Calculated properties

When HfTaSi4 [F222] is calculated with GGA-PBE, the lattice parameter along the a axis is 4.942 Å, the b-axis length is 8.502 Å, the c-axis lattice parameter is 8.777 Å, the density ρ is 8.497 g/cm^3, the average nearest-neighbor distance is 2.593 Å and the Ta–neighbour distance averaged over the 14 closest atoms is 2.918 Å.
When Sc3Al2N5 [C2/m] is calculated with GGA-PBE, the harmonic average of the effective mass of holes over crystal directions is 0.426 m₀.
Measurements on HfO2 (phase not stated) find an electron affinity of 2.5 eV. We ran vdW-DF-C09 on rutile HfO2(001) surface (t_film = 9.7 Å) and found that its conduction band minimum below the vacuum level is 1.99 eV.
When LaTe3 [Cmcm] is calculated with PBEsol+D3(BJ) (remark: doubtful: it includes the strain energy of another functional's geometry), the formation enthalpy is -1.09 eV per atom.
Measurements on CdP2 (P43212) find a band gap of 2.02 eV (single crystal, 293 K). When alpha-CdP2 is calculated with PBE+D3(BJ), the computed direct gap Eg,dir is 1.763 eV.
As measured, MnAu4 (I4/m) has a = 6.45, c = 4.03 Å (D1a) and a density of 16.7 g/cm³ (ordered tetragonal). When MnAu4 [I4/m] is calculated with GGA-PBEsol, the lattice parameter along the a axis is 6.429 Å, the c-axis lattice parameter is 3.958 Å, the density ρ is 17.11 g/cm^3, the average nearest-neighbor distance is 2.812 Å and the minimum nearest-neighbour distance is 2.810 Å.
When rutile-type CrO2(100) surface (t_film = 6.6 Å) is calculated with GGA-PBEsol, the work function φ is 6.03 eV.
Measurements on PbWO4 (I41/a) find a band gap of 4.7 eV (thermoluminescence and photocurrent). We ran PBE0@PBE on scheelite-type PbWO4 [I41/a] and found that its computed direct gap Eg,dir is 5.303 eV.
When Nb-site Hf in rock-salt NbC [Fm-3m] (1 of 16 replaced) is calculated with GGA-PBEsol, the energy of substitution is -0.74 eV.
We ran TPSS on Cu5Au4Zn3 [P321] (remark: doubtful: it includes the strain energy of another functional's geometry) and found that its excess enthalpy over a mechanical mixture of P-6m2 Cu3Zn and P-6m2 Au3Zn is 2.901 meV per atom.
When Ca2PbO4 [Pbam] is calculated with GGA-PBE, the formation enthalpy is -2.13 eV per atom.
When a thin (10-10)-oriented layer of GaN (~11 Å thick) is calculated with r2SCAN+D3(BJ), the computed direct gap Eg,dir is 1.823 eV.
We ran r2SCAN+D3(BJ)-ATM on antifluorite K2O(110) surface (t_film = 6.7 Å) and found that its ionization potential is 2.57 eV.
We ran PBE+rVV10L on a (100) film of CoPt2Ni3 (about 13 Å thick (on the ordered crystal's own axes), with Pd for the outermost Pt) and found that its work function φ is 4.97 eV.
When Ga-site Si in ordered AlIn0.5Ga0.5O3 [R3] (1 of 4 replaced) is calculated with GGA-PBEsol, the lattice parameter along the a axis is 5.023 Å, the c-axis lattice parameter is 13.45 Å, the avg. dopant–NN distance (6 neighbors) is 1.824 Å and the ΔV_atom/V_atom is -0.272 %.
When ordered Cd0.5Hg0.5Se [Pmn2_1] is calculated with r2SCAN meta-GGA, the computed VBM–CBM gap is 0.16 eV.
When beta-PtAl(110) surface (t_film = 6.6 Å) is calculated with MEAM (force field), the specific surface energy is 1.87 J m⁻².
When a 2D sheet of AlSb [R-3m] (layer number N = 1) is calculated with DFT-LDA, the density of electronic states g(E) within roughly 0.2 eV on either side of the Fermi level is 0.457 states/eV per atom.
When rutile VO2(001) surface [P4_2/mnm] (t_film = 5.7 Å) is calculated with GGA-PBE, the specific surface energy is 0.97 J m⁻².
Experiment gives Si (Fd-3m) a hole mass of 0.537 m_e. We ran r2SCAN meta-GGA on bct Si [I4/mmm] and found that its harmonic average of the effective mass of holes over crystal directions is 0.258 m₀.
When Al4P3N [P-43m] is calculated with GGA-PBEsol, the effective mass of electrons is 0.22 m₀.
When SnO2 (P42/mnm) is measured, the density is 6.95 g/cm³ (298 K). When SnO2 [I4/m] is calculated with GGA-PBEsol, the lattice parameter along the a axis is 10.66 Å, the c-axis lattice parameter is 3.191 Å, the density ρ is 5.521 g/cm^3, the average nearest-neighbor distance is 2.058 Å and the minimum nearest-neighbour distance is 2.048 Å.
Experimentally, SiO2 (Pbcn) has a density of 4.3 g/cm³ (seifertite) and a = 4.099, b = 5.018, c = 4.547 Å (powder, on the paper's own axes). We ran r2SCAN meta-GGA on α-PbO2-type SiO2 and found that its density ρ is 4.342 g/cm^3, its average nearest-neighbor distance is 1.765 Å, its lattice parameter along the a axis is 4.072 Å, its b-axis length is 5.031 Å, its c-axis lattice parameter is 4.486 Å and its Si–neighbour distance averaged over the 6 closest atoms is 1.783 Å.
When the (100) surface of MoGeSi [I4mm] (4.9 Å film) is calculated with GGA-PBE, the average nearest-neighbor distance is 2.504 Å, the film thickness measured between the outermost atomic centers is 3.649 Å and the minimum nearest-neighbour distance is 2.364 Å.
In the lab, bulk NaBr (rock-salt, Fm-3m) shows a band gap of 7.5 eV (approximate). We ran HSE06@PBE on rock-salt NaBr(001) surface (t_film = 8.9 Å) and found that its computed VBM–CBM gap is 5.40 eV.
When Hf-site Sn in rock-salt HfN [Fm-3m] (1 of 27 replaced) is calculated with r2SCAN meta-GGA, the density of electronic states g(E) within roughly 0.4 eV on either side of the Fermi level is 0.277 states/eV per atom.
When K4AgAuP2 [C2/m] is calculated with PET-MAD-S 1.6+D3(BJ) (machine-learned potential), the formation enthalpy is -0.54 eV per atom.
When a neutral P vacancy (site 4 of 6) in Ga2AlP3 [P3m1] (36-atom cell) is calculated with GGA-PBE (remark: doubtful), the total spin moment per cell is 0.249 μB and the maximum site-projected spin moment is 0.030 μB.
We ran LDA+SOC on a sheet of MoReS4 [Pm] (2 layers) and found that its work function φ is 4.70 eV.
We ran DFT-LDA on a 2D sheet of ordered FeS0.5Te0.5 (remark: doubtful) and found that its work function φ is 4.84 eV.
We ran HSE06@PBE on SrCa2F6(110) surface [Immm] (t_film = 13.0 Å) and found that its conduction band minimum below the vacuum level is 1.15 eV.
When SnGeSiN4 [P21/m] is calculated with SevenNet-l3i5 (machine-learned potential), the formation enthalpy is -0.25 eV per atom.